Calculations on Rb6Mn3Br14 (P3) with r2SCAN+U+rVV10 yield a volume of 36.1 Å³ per atom. With r2SCAN, we obtain for YZn3Al (I4mm) a volume of 18.1 Å³ per atom. Calculations on Ni3Cu2Ga8 (Cmmm) with r2SCAN yield a volume of 14.3 Å³ per atom. With r2SCAN+U, we obtain for NaNi(NO3)2 (R-3) a volume of 10.5 Å³ per atom. With r2SCAN+rVV10, we obtain for C10H18N2O2 (P-1) a volume of 8.5 Å³ per atom. With r2SCAN, we obtain for Sc4Ag (C2/m) a volume of 23.1 Å³ per atom. Calculations on Li3PbMnO6 (P1) with r2SCAN yield a volume of 10.5 Å³ per atom. Calculations on Cd(BrO3)2·2H2O (P212121) with r2SCAN+rVV10 yield a volume of 11.3 Å³ per atom. Calculations on Li4Sn3V5O16 (P1) with r2SCAN+U yield a volume of 10.8 Å³ per atom. With r2SCAN+U, we obtain for Sr3NpO6 (R-3) a volume of 17.4 Å³ per atom. With r2SCAN, we obtain for Sr2PtAu3Al4 (P-4m2) a volume of 20.9 Å³ per atom. Calculations on TiPdB (Cmcm) with r2SCAN yield a volume of 11.9 Å³ per atom. Calculations on Pd2TiGe (I4/mmm) with r2SCAN yield a volume of 14.9 Å³ per atom. With r2SCAN, we obtain for magnesium orthogermanate (Mg2GeO4) (Imma) a volume of 10.3 Å³ per atom. Experiment gives Mg2GeO4 (Fd-3m) a volume of 10.01 Å³/atom (diffraction). Calculations on Sc(SO4)(OH) (C2/c) with r2SCAN yield a volume of 11.8 Å³ per atom. With r2SCAN, we obtain for BaCuGe3 (I4mm) a volume of 21.2 Å³ per atom.